Simulation summary

Formula & Symmetry & Case & Functional & Remark & Result & expt. \\
\hline
tetragonal Ca$_4$AlAs & P4/mmm & - & r2SCAN+D3(BJ) & - & E$_f$ -0.63 eV atom⁻¹ & - \\
rhombohedral Mg$_2$CdZnO$_4$ & R3m & under uniaxial strain of +1% in the [0001] direction & HSE06 & - & computed min. direct gap 3.003 eV & - \\
trigonal Ag$_2$InGaO$_4$ & P$\bar{3}$m1 & - & r2SCAN & - & a-axis lattice constant 3.134 Å; c 12.59 Å; mass density 7.200 g/cm³; average nearest-neighbour interatomic distance 2.079 Å & - \\
TaPd5 & C2/m & - & r2SCAN+rVV10 & - & computed band gap E$_g$ 0.00 eV & - \\
orthorhombic Ag$_2$CdSnSe$_2$Te$_2$ & Fmm2 & - & PBEsol+D3(BJ) & doubtful: it includes the strain energy of another functional's geometry & E$_f$ -0.10 eV atom⁻¹ & - \\
Co5PtNi2 & I4/mmm & - & LDA & - & electronic density of states near the Fermi level (within about 0.4 eV) 1.242 states/eV per atom; spin polarization near the Fermi level -57.12 %; maximum site-projected spin moment 1.752 μ_B & - \\
beta′-MoO$_3$ & - & shear strain of +4.5% between the [010] and [001] directions & optB88-vdW & - & computed min. direct gap 1.610 eV & MoO3 (orthorhombic alpha-MoO3, Pnma): smallest direct gap 3.2 eV (nanostructure, diffuse reflectance spectroscopy) \\
InGaAl2N4 & I-42m & +1.2% biaxial strain in the (001) plane & PET-OMat-S (machine-learned potential) & without LO-TO splitting & highest optical phonon frequency at Γ 636 1/cm & - \\